First-principles data

r²SCAN+rVV10 run on rock-salt PbTe in Fm-3m, no. 225 finished: volume per atom = 34.2 Å^3/atom [experiment: volume = 33.60 Å³/atom (diffraction)]